| compound | symmetry | system | functional | V/N [Å^3/atom] | observed |
|---|---|---|---|---|---|
| TiMn2 | P63/mmc | +2% biaxial strain in the (0001) plane | DFT-LDA | 12.0 | unstrained TiMn2 (P63/mmc): volume 13.27 Å³/atom (diffraction) |
| In3Ga2N5 | Cm | -0.75% uniaxial strain along [010] | DFT (PBEsol) | 13.7 | - |
| tetragonal V4RuNi2Ge8 | P-4m2 | - | DFT (PBE) | 14.9 | - |
| monoclinic Zr5CN4 | C2/m | - | MACE-MPA-0 (machine-learned potential) | 12.4 | - |
| trigonal HgZnS2 | P3m1 | at 6 GPa | SevenNet-l3i5+D3(BJ) (machine-learned potential) | 20.9 | - |
| monoclinic ScAlN2 | Cm | - | RPBE | 11.9 | - |
| tetragonal Pb2SnTiO6 | P4/mmm | - | DFT (PBEsol) | 12.8 | - |
| trigonal SiGe | P3m1 | - | GFN1-xTB (tight binding) | 23.2 | - |